First-principles data

r²SCAN+rVV10 predicts that Ca2CN2I2 (C2/m) (remark: without LO-TO splitting) has a highest Γ-point phonon frequency of 2047 cm⁻¹.

PBEsol gives ZnPt2Li (Fm-3m) a V/N of 13.1 A^3/atom.

r²SCAN predicts that Al2MgSi2 (P-3m1) has a ħω_p (r²SCAN) of 1.84 eV, a phonon contribution to the resistivity at 77 K (Ziman formula, r2SCAN meta-GGA) of 9.87 μΩ-cm, a temperature coefficient of resistivity (TCR) due to electron-phonon scattering at 300 K of 0.38 % per K, a Drude relaxation time at 300 K (r2SCAN) of 20.2 fs, a resistivity anisotropy ρ_max/ρ_min (r2SCAN) of 1.32 and a lowest principal value of ρ_e-ph at 300 K from the r2SCAN functional of 59.49 μΩ-cm.

HSE06 gives AlGaOs (P4/nmm) a computed bandgap energy of 0.69 eV.

r²SCAN gives ZnMn2As2 (P42/nmc) a formation energy from the elements of -0.35 eV/atom.

r²SCAN+D4 gives AsSI (P21/c) a magnetic moment of 0.00 μB per atom.

r²SCAN, for the best-conducting or the mean polarisation gives Pd2Li4SiAs (P-4m2) a ħω_p of the lowest plasmon (most conductive polarisation or polarisation average) of 2.56 eV.

linear response in PBEsol gives BeCu3Li2 (R-3m) a dimensionless e-ph coupling constant of 0.30.

r²SCAN+rVV10 gives CuLa3Br3 (Pm-3m) a ρ of 5.39 g cm⁻³, a cohesive energy of 4.39 eV/atom and a DOS(E_F) of 0.956 per eV per atom.

r²SCAN gives IrRaSb (P213) (wavelength: 633, thickness: 10) a CIELAB chroma of 8, a solar-weighted absorptance of a planar surface of 53 %, a luminous transmittance T_lum at a film thickness of 10 nm of 25 % and a width of the photon-energy range with indefinite permittivity of 0.00 eV.

phonons alone in PBEsol, at 300 K, with spin-orbit coupling gives LiIrPtAl (F-43m) a resistivity due to phonon scattering at 300 K, calculated with spin-orbit interaction of 2.94 μΩ-cm and an electronic mean free path ℓ at T = 300 K with spin–orbit interaction of 36.2 nm.

optB86b-vdW predicts that Bi2OS2 (P4/nmm) has a magnetic moment of 0.00 μB per atom.

a learned potential, on a structure that the potential relaxed and DFT didn't gives SnF2 (Ama2) a volume after relaxation with a machine-learning interatomic potential instead of DFT of 17.27 A^3/atom, a MLIP formation energy (MLIP-relaxed structure, no DFT relaxation) of -2.259 eV/atom and an energy relative to competing phases from a machine-learning potential, on a geometry optimized with the potential but not with DFT of 108 meV per atom. Experiment gives SnF2 (C2/c) a formation enthalpy of -648.5 kJ/mol (298.15 K). Experiment gives SnF2 (P212121) a volume of 18.11 Å³/atom (diffraction).

r²SCAN gives SnCo2YC (Cmcm) a width of the photon-energy range with indefinite permittivity of 0.00 eV, a CIELAB chroma of 3, a CIELAB L* of 76, an a* value of 0.00, a CIE b* of 3 and a lowest principal plasma energy of 2.64 eV.

r²SCAN predicts that MoPN (Cmc21) has a formation energy from the elements of -0.48 eV/atom.

optB86b-vdW predicts that PTeI (P3m1) has a ρ of 5.36 g cm⁻³ and a decomposition energy ΔE_d (compound minus competing phases) of 81 meV per atom.